Calculated properties

| compound | space group | system | method | atomic volume [A^3/atom] | expt. |
|---|---|---|---|---|---|
| FeCo₂IrAl₈ | #123 | at 4 GPa | DFT-PBEsol | 14.8 | - |
| B2NP | R3m | -1% biaxial strain in the (0001) plane | PET-MAD-S 1.6 (machine-learned potential) | 8.7 | - |
| elemental iron | #225 | - | MACE-MPA-0 (machine-learned potential) | 10.3 | Fe (Im-3m): volume 11.78 Å³/atom (298 K, diffraction) |
| Pt | Fm-3m | - | MACE-MPA-0 (machine-learned potential) | 15.7 | volume 15.09 Å³/atom (diffraction) |
| fluorite-type Al₂Cu | - | at 10 GPa | PET-OMat-S (machine-learned potential) | 14.7 | Al2Cu (I4/mcm) at ambient pressure: volume 14.96 Å³/atom (diffraction) |
| LiOH | P4/nmm | - | PET-OMat-S+D3(BJ) (machine-learned potential) | 8.4 | volume 9.08 Å³/atom (diffraction) |
| CsSrCl3 | Cm | - | DFT-PBEsol | 35.6 | - |
| 1T-HfS2 | P-3m1 | -3% biaxial strain in the (0001) plane | DFT (LDA) | 19.8 | - |
| Li2MnTa3O8 | R3m | - | MACE-MPA-0 (machine-learned potential) | 12.0 | - |
| tetragonal dimolybdenum nitride | - | -2.4% biaxial strain in the (001) plane | CHGNet 0.3.0 (machine-learned potential) | 12.2 | unstrained Mo2N (I41/amd): volume 11.76 Å³/atom (diffraction) |
| Sn2S3Se | Pmc21 | -1% uniaxial strain along [010] | SevenNet-0+D3(BJ) (machine-learned potential) | 23.1 | - |
| hexagonal WC | P-6m2 | - | PET-OMAD-S (machine-learned potential) | 10.3 | volume 10.38 Å³/atom (300 K, diffraction) |
| Au₅Pb₂O₆ | #162 | - | DFT (LDA) | 15.0 | - |
| Sc2BN3 | P-3m1 | - | SevenNet-0 (machine-learned potential) | 8.9 | - |
| lanthanum(III) oxide | #60 | - | DFT (LDA) | 16.6 | La2O3 (Ia-3): volume 18.62 Å³/atom (diffraction) |
| lanthanum oxyselenide | #164 | - | PET-OMAD-S (machine-learned potential) | 20.4 | volume 20.44 Å³/atom (diffraction) |